Computed values

| Compound | Space group | System | Functional | Remark | Total magnetic moment per atom [μ_B/atom] | experimental value |
|---|---|---|---|---|---|---|
| tetragonal MnPt5P | P4/mmm | - | DFT-LDA | - | 0.63 | saturation moment per atom = 0.6414 μB (layered tetragonal, single crystal, in a saturating field, 2 K, magnetisation) |
| BaTiNiAs2 | - | (100) film, about 12 Å thick, with Ta for the outermost Ti | DFT (PBEsol) | - | 0.08 | - |
| monoclinic Mn2Ta2O7(110) slab | C2/m | 10.5-Å-thick slab | r2SCAN meta-GGA | not the ground state | 0.91 | - |
| orthorhombic Ba2Co3O5 | Immm | - | r2SCAN meta-GGA | - | 0.77 | - |
| hexagonal Ru2Co(11-20) slab | P-6m2 | 6.6-Å-thick slab | DFT (PBEsol) | - | 0.52 | - |
| tetragonal CoPdNi2(110) slab | P4/mmm | 3.6-Å-thick slab | HSE06 hybrid DFT | doubtful: the run may have ended in a false, metastable or unconverged electronic or spin state | 1.14 | - |
| Ca2CoNiO2 | I-42m | - | DFT (PBEsol) | - | 0.17 | - |
| ScCu4P2 | - | (11-20) film, thickness t ≈ 8 Å (ordered-cell indices), Co substitution at the outermost Cu sites | HSE12 | - | 0.54 | - |
| rhombohedral FeIr2Pd | R-3m | - | HSE06 hybrid DFT | - | 1.25 | - |
| Cu3Au-type MnPd3(111) slab | - | 11.1-Å-thick slab | HSE06 hybrid DFT | - | 1.33 | - |
| tetragonal MnNi2Ga3(101) slab | P4/mmm | 10.5-Å-thick slab | r2SCAN meta-GGA | - | 0.56 | - |
| monoclinic Fe2Ir | C2/m | - | DFT-LDA | - | 1.89 | - |
| KNaEuNbO5 | P4/nmm | - | DFT (PBEsol) | - | 0.67 | - |
| triclinic TiCrCo10 | P1 | - | DFT (PBEsol) | doubtful | 0.78 | - |
| orthorhombic GdNiO3 | - | - | HSE06 hybrid DFT | - | 1.60 | saturation moment per atom = 1.5 μB (powder, in a saturating field, 2 K, magnetization to 14 T) |
| tetragonal Ni2AuCu(100) slab | I-4m2 | 3.7-Å-thick slab | r2SCAN meta-GGA | doubtful | 0.39 | - |
| monoclinic FeAuSb4(010) slab | P21/c | 12.8-Å-thick slab | MS0 | - | 0.13 | - |
| bcc Fe(110) slab | Im-3m | 7.9-Å-thick slab | DFT (PBEsol) | - | 2.31 | - |
| tetragonal CoNiCuAl3(110) slab | P4mm | 4.1-Å-thick slab | SOGGA | - | 0.09 | - |
| tetragonal TmNi2P2(100) slab | I4/mmm | 3.8-Å-thick slab | r2SCAN meta-GGA | - | 0.29 | - |
| orthorhombic ReFeP(010) slab | Pnma | 7.5-Å-thick slab | DFT (PBEsol) | - | 0.27 | - |
| Cu5Al | - | (10-10) film, about 8 Å thick ({11-20} on the underlying hexagonal axes), with Co for the outermost Cu | r2SCAN meta-GGA | - | 0.59 | - |
| hexagonal FrMnBr3(10-10) slab | P63/mmc | 6.6-Å-thick slab | HSE12s | not the ground state | 1.00 | - |
| trigonal Co2PtNiCu4(11-20) slab | P3m1 | 6.4-Å-thick slab | r2SCAN meta-GGA | - | 0.59 | - |